Task: estimate the rSCAN result for a sheet of Sb2Se3 [Pnma] (1 layer).
Answer: electron affinity χ 4.36 eV
Experiment gives Sb2Se3 (Pnma) an electron affinity of 4.15 eV.

Task: estimate the LDA result for yttrium hexaboride [Pm-3m, cubic].
Answer: electronic density of states near the Fermi level (within about 0.4 eV) 0.117 states/eV per atom

Task: estimate the PBE result for a Mn_Ti center in Hf2TiC3 [P-3m1, trigonal] (1 in 4).
Answer: unit-cell parameter a 3.219 Å, unit-cell edge length c 7.813 Å, average distance from the impurity site to the 6 nearest atoms 2.199 Å and relative change in mean atomic volume -1.032 %

Q: What does PBE+D3 give for arsenic pentafluoride [I4/m, tetragonal]?
A: The average volume per atom is 13.8 Å³ per atom.
Experiment gives AsF5 (P63/mmc) a volume of 15.42 Å³/atom (diffraction).

Task: estimate the PBE result for a neutral Si_i center in TaSiC2 [P3m1, trigonal] (36-atom cell).
Answer: electronic density of states near the Fermi level (within about 0.4 eV) 0.274 states/eV per atom

Task: estimate the PBEsol result for a neutral Ca_Fe center in CaFeP2O7 [P-1, triclinic] (44-atom cell).
Answer: mean outward relaxation of the nearest neighbours around the defect 0.161 Å and greatest distance moved by any host atom 0.287 Å

Q: What does LDA give for a sheet of 2H-MoTe2 [P63/mmc] (1 layer)?
A: The cleaving energy is 0.24 J m-2.

Q: What does PBEsol give for Ta8N5 [P4/mmm]?
A: The unit-cell parameter a is 4.310 Å and the unit-cell edge length c is 8.678 Å.

Task: estimate the HSE06 result for a two-dimensional crystal of boron nitride [P-6m2, hexagonal] (3 layers).
Answer: computed VBM–CBM gap 5.78 eV
As measured, BN (P-6m2) has an optical gap of 5.83 eV (film, 1 layer, UV-vis absorption).

Task: estimate the PBEsol result for a neutral Va_N center in Y3AlN4 [P-43m, cubic] (32-atom cell) (remark: doubtful).
Answer: total spin magnetic moment of the cell 0.333 μ_B and maximum site-projected spin moment 0.007 μ_B

Q: What does PBEsol give for a two-dimensional crystal of boron arsenide?
A: The unit-cell parameter a is 3.362 Å and the thickness between the outermost atoms is 0.000 Å.

Q: What does r²SCAN give for a neutral Va_Sb center in BaMn2Sb2 [I4/mmm, tetragonal] (25-atom cell, from the pure elements)?
A: The formation energy E_f is 2.97 eV.

Task: estimate the HSE03 result for layered hexagonal scandium mononitride.
Answer: computed VBM–CBM gap 1.26 eV
In the lab, ScN (Fm-3m) shows a band gap of 0.9 eV.

Task: estimate the PBEsol result for a neutral Sb-on-Cr antisite in CuAl2-type CrSb2 [I4/mcm] (24-atom cell).
Answer: electronic density of states near the Fermi level (within about 0.4 eV) 0.678 states/eV per atom, spin polarization around the Fermi energy 15.88 %, total spin magnetic moment of the cell 11.98 μ_B and maximum site-projected spin moment 2.216 μ_B

Task: estimate the LDA result for B2PN [P4/mmm, tetragonal].
Answer: electronic density of states near the Fermi level (within about 0.4 eV) 0.327 states/eV per atom and frequency of the highest optical mode at Γ in the computed cell 684.3 cm-1

Q: What does HSE06@PBE give for a two-dimensional crystal of ordered GaTe0.25Se0.75 [P2/m, monoclinic] (1 layer) (remark: doubtful)?
A: The IP is 5.83 eV.

Q: What does LDA give for the (0001) facet of Sc3Al [P63/mmc, hexagonal] (9.9 Å film)?
A: The WF is 3.88 eV.

Q: What does rev-vdW-DF2 give for GeBiSbSe4 [R3m, rhombohedral]?
A: The formation energy from the elements is -0.29 eV/atom.

Task: estimate the r²SCAN+rVV10 result for the (11-20) facet of wurtzite cadmium(II) oxide (5.5 Å film).
Answer: electron affinity χ 4.80 eV

Task: estimate the optB88-vdW result for Bi substituting for Pb in CdPbSTe [R3m] (1 in 7) (remark: doubtful).
Answer: substitution energy E_sub 0.58 eV

Task: estimate the MACE-MPA-0 (machine-learned potential) result for the (110) facet of CoNi3B2 [Fmm2, orthorhombic] (7.3 Å film).
Answer: surface energy 2.82 J m-2

Task: estimate the HSE06 result for a neutral Va_Se center (3-fold site) in Nb4VSe8 [P63/mmc, hexagonal] (26-atom cell).
Answer: total spin magnetic moment of the cell 4.838 μ_B and maximum site-projected spin moment 1.885 μ_B

Task: estimate the PET-MAD-S 1.6 (machine-learned potential) result for a neutral Ca_La center in CaLaCd2 [Fm-3m, cubic] (32-atom cell, from the pure elements).
Answer: formation energy E_f 0.18 eV

Task: estimate the MACE-MPA-0 (machine-learned potential) result for cadmium gallium selenide [P-42m, tetragonal].
Answer: average volume per atom 27.4 Å³ per atom
Measurements on CdGa2Se4 (I-4) find a volume of 25.28 Å³/atom (diffraction).